First-principles data

Within HSE06 hybrid DFT, FrRuCl2F4 in #2 (remark: not the ground state) is found to have a V/N of 24.6 Å³/atom. Within r²SCAN+D3(BJ)-ATM, Sr5MgO6 in #12 is found to have a V/N of 15.8 Å³/atom. In experiments on NbIrGe (Pnma), the volume is 15.52 Å³/atom (diffraction). Within rSCAN, half-Heusler NbIrGe is found to have a V/N of 17.8 Å³/atom. MgCoMn3O8 in P63mc was studied in r2SCAN meta-GGA (remark: not the ground state), where its V/N equals 10.1 Å³/atom. CdSnO3 (cadmium metastannate) in #63 was studied in SevenNet-0 (machine-learned potential), where its V/N equals 12.6 Å³/atom. When AgInTe2 (I-42d) is measured, the volume is 33.02 Å³/atom (diffraction). chalcopyrite silver indium telluride was studied in r²SCAN+rVV10, where its V/N equals 33.4 Å³/atom. Within vdW-DF, MnGaGe in P4/nmm (-2.4% uniaxial strain along [100]) is found to have a V/N of 16.5 Å³/atom. Within DFT (PBEsol), Y4LaAl5 in #123 is found to have a V/N of 23.4 Å³/atom. Nb6Pt3CuNi2 in #12 (at 20 GPa) was studied in r2SCAN meta-GGA, where its V/N equals 14.1 Å³/atom. Cs4Au2BiSb in #38 was studied in PBEsol+D3(BJ), where its V/N equals 37.6 Å³/atom. Within MS-PBEl, Zr3Ru in #71 is found to have a V/N of 20.0 Å³/atom. CaLi4P2 in #166 was studied in DFT (PBEsol), where its V/N equals 16.1 Å³/atom.